crystal, symmetry, system, theory, computed band gap [eV], experiment
barium lanthanum copper oxide (Ba3La2Cu4O11), I4mm, -, r²SCAN, 0.00, -
calcium copper oxide (CaCu2O2), I41/amd, -, HSE06, 2.68, -
rubidium sodium scandium fluoride (RbNa2ScF6), R3, -, HSE06, 9.00, -
CdAg2SeI2, Cmc21, -, HSE06+D3, 2.13, -
intermetallic RhPd4Zn5, P4/m, no spin, r²SCAN, 0.00, -
K3LuBr6, R3, -, r2SCAN+rVV10, 5.16, -
LaPO4, I-42m, -, HSE06, 6.80, LaPO4 (P21/c): band gap 8.7 eV
GeTaS3, P21/m, -, r2SCAN+rVV10, 0.00, -
intermetallic Co9Pd, Amm2, -, r²SCAN, 0.00, -
half-Heusler MgLiAs, -, -, PBE, 1.38, -
CuSbS2, Pnma, -, DD-RSH-CAM with spin-orbit coupling, 1.82, band gap 1.5 eV
RbMgP, P4/nmm, -, HSE06, 2.39, -
intermetallic CoBe2Zn2, I4/mmm, -, r²SCAN, 0.00, -
LiAlS2O8, P-4, -, HSE06, 7.81, -
chromium sulfide (CrS), I4/m, -, HSE06+D3, 1.32, -
TaTlKrCl6, F-43m, -, evGW0, 5.26, -
magnesium hafnium oxide (MgHfO3), C2/m, -, PBE0, 6.80, -
potassium zinc iodide (K2ZnI4), P21, -, r²SCAN, 3.79, -
Li2SiTeO6, P-31c, -, DD-r2SCANH with spin-orbit coupling, 7.16, -
intermetallic Fe5Co4Ga, P4/mmm, -, r²SCAN, 0.00, -
LiBO2, Pmc21, -, HSE06, 8.40, LiBO2 (P21/c): optical gap 7.56 eV (vacuum-UV transmission cutoff)
radium yttrium indium oxide (Ra2YInO5), P4/nmm, -, HSE06, 3.24, -
KLaTi2O6, P4/mmm, -, PBE, 1.84, -
NbCsI4Cl2, I-4m2, -, HSEsol, 1.15, -
ordered Ba0.5Sr0.5TcO3, P63/mmc, -, HSE06, 2.80, -
cesium yttrium zinc selenide (CsYZnSe3), Cmcm, -, HSE06, 3.11, "band gap 2.29 eV ((001) face, optical)"
yttrium iridium arsenide (YIrAs), Pnma, -, r²SCAN, 0.00, -
ArCsZnCl3, Cc, -, HSE06, 5.98, -
CeOCl, P4/nmm, -, r2SCAN+rVV10, 0.39, band gap 3.05 eV (optical)
ScCsH2As2O8, P21/c, -, r2SCAN+rVV10, 4.78, -
KMo2Cl5F2, C2, -, r²SCAN, 2.46, -
gadolinium oxide (Gd2O3), Pnma, -, r²SCAN, 2.69, Gd2O3 (Ia-3): band gap 5.5 eV